Simulation summary

Within DFT-r2SCAN, Ge3SSe2 in Immm is found to have a cell volume per atom of 21.3 Å³/atom.

SSeTeZn3 in P3m1 (+0.75% biaxial strain in the (0001) plane) was studied in Stillinger-Weber (force field), where its cell volume per atom equals 24.1 Å³/atom.

HfS3Sn in Pnma (-3% uniaxial strain along [010]) was studied in SevenNet-l3i5 (machine-learned potential), where its cell volume per atom equals 24.8 Å³/atom. Experiment gives unstrained HfS3Sn (Pnma) a volume of 23.42 Å³/atom (diffraction).

Within AM05, Pb3Si3N8 in R3 (remark: doubtful: the gap is so narrow that the bands may be inverted) is found to have a me* of 0.14 m_0.

O8Si3Sn in Immm was studied in DFT (LDA) (remark: doubtful: it includes the strain energy of another functional's geometry), where its formation energy per atom equals -2.75 eV per atom.

Within SevenNet-0 (machine-learned potential), GeMgN4Si2 in I-4 (at 8 GPa) (remark: doubtful: it relaxed to a cell whose proportions differ from the given one's by over 8%) is found to have a cell volume per atom of 10.9 Å³/atom.

Within LAK, CoFe2Ni4Pt in Pmmm (+0.75% shear strain between [100] and [010]) is found to have a magnetic moment of 1.42 Bohr magnetons per atom.

S2TlY in R-3m was studied in GW (G₀W₀@PBEsol), where its computed bandgap equals 2.23 eV.

Within DFT-r2SCAN, Co2Nb2Ni2O9 in P-3c1 is found to have a magnetic moment of 0.00 Bohr magnetons per atom.

Within vdW-DF-C09, NiPt in P-6m2 (+1.2% uniaxial strain along [0001]) is found to have a D(E) averaged from about 0.2 eV below to about 0.2 eV above EF of 1.788 states/eV per atom, an average Fermi velocity of 2.430 10⁵ m/s, a spin polarization near the Fermi level of -75.86 %, a largest atomic spin magnetic moment of 0.800 μ_B and a uniaxial stress σ (positive in tension) of 3.790 GPa. As measured, unstrained Ni0.5Pt0.5 (alloy, Fm-3m) has an ordered moment of 0.28 μB (for Ni, magnetic diffuse neutron scattering).

Within DFT-PBE, Ba3O9SnTi2 in Amm2 is found to have a calculated density of 6.218 g cm⁻³, a mean nearest-neighbor separation of 2.152 Å, a length of lattice vector a of 4.088 Å, a unit-cell edge length b of 17.36 Å, a c-axis length of 5.798 Å and a mean radius of the first coordination shell around the barium site of 2.867 Å.

Within PW91, Co3Cu3NiZn in P-6m2 (at 2 GPa) is found to have a magnetic moment of 0.61 Bohr magnetons per atom.

AgBiS2 in I41/amd was studied in PET-OMat-S (machine-learned potential), where its cell volume per atom equals 22.8 Å³/atom. Experiment gives AgBiS2 (P-3m1) a volume of 22.79 Å³/atom (diffraction).

Within r2SCAN+rVV10, Pb3SSe2 in C2/m (+2.4% biaxial strain in the (001) plane) is found to have an elastic strain energy of 7.519 meV/atom and a mean in-plane stress (negative in compression) of 1.748 GPa.

Mg3O8Zn5 in P3m1 (P3m1 order with 25% unlike pairs) was studied in DFT-PBEsol, where its configurational energy relative to the ordered P3m1 structure containing 12% unlike pairs equals -1.328 meV/atom.

Within DFT-PBEsol, hexagonal tungstia in P6/mmm (at 20 GPa) is found to have a computed Eg^dir of 1.404 eV. In experiments on WO3 (P21/c) at ambient pressure, the smallest direct gap is 3.5 eV (direct optical gap, photoelectrochemical).

CdPbSeTe in R3m (at 3 GPa) was studied in DFT (LDA), where its cell volume per atom equals 25.6 Å³/atom.

copper dialuminide (CuAl2) in I4/mmm (+1.2% biaxial strain in the (001) plane) was studied in DFT-r2SCAN, where its strain along the (001) plane normal equals -1.070 %.

Ga5Te3S2 in I4/mmm was studied in PBE+D3(BJ), where its D(E) averaged from about 0.2 eV below to about 0.2 eV above EF equals 0.351 states/eV per atom.

Within DFT-r2SCAN, platinum (Pt) in Fm-3m (at 12 GPa) is found to have a cell volume per atom of 14.7 Å³/atom. In the lab, Pt (Fm-3m) at ambient pressure shows a volume of 15.09 Å³/atom (diffraction).

AsLuSb in C2 (+1.5% uniaxial strain along [010]) was studied in PET-OMat-S (machine-learned potential), where its elastic strain energy equals 2.210 meV/atom and its uniaxial stress σ (positive in tension) equals 1.934 GPa.

Within DFT-PBEsol, NbO6Sr2Zr in P4/mmm is found to have a formation energy per atom of -3.12 eV per atom.

Within MACE-MPA-0 (machine-learned potential), magnesium dioxide (MgO2) in P42/mnm is found to have a cell volume per atom of 13.2 Å³/atom.

Within DFT-PBE, Ge5Si9 in R3m is found to have a hole effective mass (harmonic mean over directions) of 0.158 m_0, an isotropic shear modulus μ (Hill approximation) of 57.50 GPa, an E_Hill of 138.6 GPa, an elastic stiffness c11 of 162.7 GPa and an elastic stiffness c12 of 41.15 GPa.

Within DFT-PBE, Be12Fe in I4/mmm is found to have a cell volume per atom of 8.1 Å³/atom.

BaKNbO6Zr in F-43m (+1.6% biaxial strain in the (001) plane, other dimensions held) was studied in DFT (LDA), where its hole effective mass (harmonic mean over directions) equals 1.355 m_0, its elastic strain energy equals 9.670 meV/atom and its mean in-plane stress (negative in compression) equals 7.009 GPa.

cubic strontium titanium trioxide in Pm-3m was studied in DFT (LDA), where its mean high-frequency relative permittivity equals 6.367. In the lab, SrTiO3 (Pm-3m) shows an electronic permittivity of 6.2 (from n squared).

TiSi2-type Al2Ru was studied in DFT-PBE, where its cell volume per atom equals 14.0 Å³/atom.

Fe2HfO6Sr in R3 (+3% biaxial strain in the (0001) plane) was studied in optB88-vdW (remark: doubtful), where its me* equals 4.52 m_0.

Within r2SCAN+rVV10, Li2PdO2 in Immm is found to have a cell volume per atom of 10.2 Å³/atom. Experimentally, Li2PdO2 (Immm) has a volume of 10.41 Å³/atom (diffraction).

lead(II) zirconate (PbZrO3) in P4mm (+1.2% biaxial strain in the (100) plane) was studied in DFT-PBEsol, where its elastic strain energy equals 2.829 meV/atom and its mean in-plane stress (negative in compression) equals 2.680 GPa.

Within DFT-PBEsol, Li2BiPF12 in P-1 is found to have a me* of 1.96 m_0.